Simulation summary

SevenNet-0 (machine-learned potential) run on Ag7Ni [C2/m, no. 12] finished: V/N = 17 Å3/atom
DFT (r2SCAN) run on CaMgPb2P4 [Ama2, no. 40] finished: calculated density = 4.310 g/cm3, ⟨dNN⟩ = 2.581 Å, a = 8.555 Å, lattice parameter b = 8.778 Å, lattice parameter c = 12.37 Å
rVV10 run on C10H16N2O8Pd [P1, no. 1] finished: a = 4.802 Å, lattice parameter b = 5.103 Å, lattice parameter c = 13.55 Å, calculated density = 2.097 g/cm3, ⟨dNN⟩ = 1.149 Å, shortest C–neighbor distance in the first coordination shell = 1.097 Å; vs measured: a = 4.886, b = 5.16, c = 13.365 Å (single crystal, 200 K, single-crystal X-ray diffraction, on the paper's own axes)
LAK run on C5H13Cl3N2Cd [P21] (remark: doubtful: it includes the strain energy of another functional's geometry) finished: enthalpy of formation = -0.5 eV/atom
DFT (r2SCAN) run on La2CuSn6 [Amm2, no. 38], +3% (001) biaxial strain, out-of-plane dimension fixed finished: ⟨dNN⟩ = 2.886 Å, shortest Cu–neighbor distance in the first coordination shell = 2.538 Å, maximum first-shell bond length around copper = 2.669 Å
DFT (LDA) run on Hf2TaPtSi4 [Pmm2] finished: electronic density of states near the Fermi level (within about 0.2 eV) = 0.552 states/eV per atom
MACE-MPA-0 (machine-learned potential) run on FePtPdNi [Pmm2, no. 25] finished: softest optical mode frequency at q = 0 (negative if unstable) = 73.42 cm^-1
hybrid DFT (HSE06) run on RbScS2 [P63/mmc, no. 194] finished: calculated Eg^dir = 3.704 eV
SevenNet-0 (machine-learned potential) run on MgZnSn2As4 [Ama2] finished: polycrystalline shear modulus in the Voigt-Reuss-Hill approximation = 14.04 GPa, VRH Young's modulus = 38.11 GPa, ω_max(Γ) of the simulation cell = 284.3 cm^-1, relative energy E_rel (reference: I-4 ordering) = 20.03 meV atom⁻¹, isotropic Poisson ratio (VRH) = 0.358, isotropic aggregate VP = 3.664 km s⁻¹
MACE-MPA-0 (machine-learned potential) run on Ta3Pt4Cu [Pmmm, no. 47] finished: enthalpy of formation = -0.5 eV/atom
mTASK run on Ba2TlNbO6 [I4/m] (remark: doubtful) finished: orientationally averaged effective hole mass (harmonic average) = 0.657 mₑ
SevenNet-l3i5 (machine-learned potential) run on CdHg4Se2Te3 [I-4m2, no. 119] finished: enthalpy of formation = -0.2 eV/atom
DFT (r2SCAN) run on Mg6SSeTe4 [P3m1, no. 156], applied [0001]–[11-20] shear of +1.12% finished: calculated band-gap energy = 2.4 eV
MACE-MPA-0 (machine-learned potential) run on Ba4PBiS [I4mm, no. 107] finished: softest optical mode frequency at q = 0 (negative if unstable) = -67.48 cm^-1
r2SCAN+D3(BJ) run on Sn4SeS3Te4 [Cm, no. 8], applied [010]–[100] shear of +1.2% finished: electronic density of states near the Fermi level (within about 0.4 eV) = 0.174 states/eV per atom, strain-induced change in total energy = 0.119 meV atom⁻¹, tangential stress = 0.114 GPa
DFT-PBEsol run on KCu4Bi3 [P4/mmm, no. 123] finished: bulk modulus = 45 GPa